According to PBEsol, Reuss's bound at 300 K, on the crystal relaxed again in that, bcc Fe (Im-3m) has a compression modulus of 216 GPa. Experimentally, Fe (Im-3m) has a bulk modulus of 169.8 GPa (bcc).

According to HSE06+D3, Mg3Al2Si3O12 garnet has a compression modulus of 183 GPa. Experiment gives it a bulk modulus of 175 GPa (garnet, 298 K).

At the RPBE level, Y3Ga5O12 (Ia-3d) shows a compression modulus of 141 GPa. Experimentally, it has a bulk modulus of 175 GPa (garnet, single crystal, from measured elastic constants, Brillouin scattering).

According to GGA-PBE, Eu (#229) has a compression modulus of 14 GPa. Measurements on Eu (bcc, Im-3m) find a bulk modulus of 8.3 GPa (300 K).

At the AM05, Reuss's bound, as under hydrostatic pressure level, CuMnO2 (#12) shows a compression modulus of 96 GPa. In experiments on it, the bulk modulus is 116 GPa (monoclinic distorted delafossite, powder, synchrotron XRD in diamond anvil cell).

At the rVV10 level, matlockite-type PbBrF shows a compression modulus of 48 GPa.

According to rVV10, wolframite InTaO4 (#13) has a compression modulus of 169 GPa. As measured, it has a bulk modulus of 179 GPa (wolframite).

At the PBEsol, Reuss's bound at 300 K, on the crystal relaxed again in that level, rock-salt YbSe (Fm-3m) shows a compression modulus of 56 GPa. In the lab, it shows a bulk modulus of 61 GPa.

At the GGA-PBE level, PbAlO(BO3) (Pnma) shows a compression modulus of 71 GPa.

According to revPBE+D3, B1 AgBr has a compression modulus of 47 GPa. Experiment gives it a bulk modulus of 40.5 GPa.

According to PET-OMAD, Reuss's bound at 300 K, on a structure that the potential relaxed and DFT didn't, wurtzite InN (P63mc) has a compression modulus of 129 GPa. Experimentally, it has a bulk modulus of 125.5 GPa (powder, x-ray diffraction in a diamond-anvil cell).

At the r²SCAN0 level, cubic EuF2 shows a compression modulus of 78 GPa. When it is measured, the bulk modulus is 64.4 GPa (fluorite, single crystal, 300 K, adiabatic, from single-crystal constants, ultrasonic pulse).

According to r²SCANh, YB6 (#221) has a compression modulus of 182 GPa. As measured, it has a bulk modulus of 165.9 GPa (cubic CaB6-type, 300 K, synchrotron X-ray diffraction in diamond anvil cell).

According to HSE, zincblende GaAs has a compression modulus of 72 GPa. Experimentally, GaAs (F-43m) has a bulk modulus of 75 GPa (cubic).

At the vdW-DF3-opt2, under hydrostatic pressure level, chalcopyrite ZnGeP2 (I-42d) shows a compression modulus of 78 GPa. Experimentally, ZnGeP2 (I-42d) has a bulk modulus of 79 GPa (energy-dispersive x-ray diffraction in a diamond anvil cell).

At the r²SCAN level, hcp Re shows a compression modulus of 388 GPa. In experiments on it, the bulk modulus is 372 GPa (hcp, earlier compression experiment).

At the GGA-PBEsol level, AuGa2 (Fm-3m) shows a compression modulus of 87 GPa.

At the r²SCANh level, GdB6 (#221) shows a compression modulus of 183 GPa. As measured, it has a bulk modulus of 190 GPa (single crystal, 298 K, X-ray compression).

At the LDA level, B1 LiBr shows a compression modulus of 33 GPa. In the lab, it shows a bulk modulus of 23.52 GPa (298 K, isothermal).

According to PBEsol, Reuss's bound, as under hydrostatic pressure, 2H-MoSe2 (P63/mmc) has a compression modulus of 25 GPa. As measured, it has a bulk modulus of 45.7 GPa (2H, high-pressure X-ray diffraction).

According to r²SCAN+D3, Be (#194) has a compression modulus of 130 GPa. In experiments on it, the bulk modulus is 110 GPa (hcp).

At the r²SCAN0 level, δ′-LiAl3 (#221) shows a compression modulus of 72 GPa.

According to r²SCAN, chalcopyrite CuGaTe2 (I-42d) has a compression modulus of 55 GPa. Experiment gives CuGaTe2 (I-42d) a bulk modulus of 51.5 GPa (from speeds of sound).

According to LDA, Reuss's bound, as under hydrostatic pressure, paraelectric CsH2PO4 has a compression modulus of 28 GPa.

According to r²SCAN+D4, rocksalt SnTe (#225) has a compression modulus of 46 GPa. In the lab, it shows a bulk modulus of 37.8 GPa (isotropic average of measured elastic constants).

At the vdW-DF2 level, PrAlO3 (R-3c) shows a compression modulus of 173 GPa.

At the BLYP level, rutile FeF2 (P42/mnm) shows a compression modulus of 90 GPa. In the lab, it shows a bulk modulus of 103.7 GPa (298 K, from measured elastic constants).

At the revPBE+D3 level, Be2SiO4 (#148) shows a compression modulus of 181 GPa. When it is measured, the bulk modulus is 212.8 GPa (phenacite, single crystal, 298 K, adiabatic).

At the B3LYP level, zircon-type HoVO4 shows a compression modulus of 136 GPa. As measured, HoVO4 (I41/amd) has a bulk modulus of 143 GPa (powder, high-pressure X-ray diffraction in argon).

At the rev-vdW-DF2 level, CeRu2Si2 (I4/mmm) shows a compression modulus of 153 GPa.

At the r²SCAN+rVV10, Reuss's bound at 300 K level, rocksalt EuTe shows a compression modulus of 36 GPa. Measurements on EuTe (Fm-3m) find a bulk modulus of 40 GPa (high-pressure compression).

According to revTPSS, Rh (Fm-3m) has a compression modulus of 299 GPa. Measurements on it find a bulk modulus of 267 GPa (fcc, 300 K).